First-principles data

Calculations on orthorhombic Pd2Pt6Zr (Imm2, no. 44) with DFT-PBEsol yield a formation energy from the elements of -0.51 eV atom⁻¹. Calculations on tetragonal In2N4ScY (I-4m2, no. 119) with DFT (r2SCAN) yield a median optical excitation energy of 5.402 eV. With hybrid DFT (HSE06), we obtain for wurtzite InP (ε_biax = -2.4% in the (10-10) plane, all other strains zero) a calculated smallest direct gap of 1.740 eV, a ΔE vs. the undeformed cell of 16.17 meV per atom and an average in-plane stress (tensile positive) of -4.336 GPa. As measured, InP (P63mc) has a band gap of 1.42 eV (nanostructure, 300 K, photoluminescence). Calculations on triclinic C8H7BrSe2 (P-1, no. 2) with HSE06+D3 yield a V/N of 13.5 Å3/atom. Calculations on tetragonal Ni3PdPt4 (I4/mmm, no. 139) (+1% (110) biaxial strain) with hybrid DFT (HSE06) yield a magnetic moment per atom of 0.62 Bohr magnetons per atom. With PET-OMAD-S (machine-learned potential), we obtain for K4Cu2AsSb (Amm2) a V/N of 29.3 Å3/atom. Calculations on Au3Ag4Ni2In3 (P3m1) with r2SCAN+rVV10 (remark: doubtful: it includes the strain energy of another functional's geometry) yield a formation energy from the elements of 0.08 eV atom⁻¹. With rVV10, we obtain for triclinic C12H24N2S2 (P-1, no. 2) an effective mass of electrons of 3.44 m0.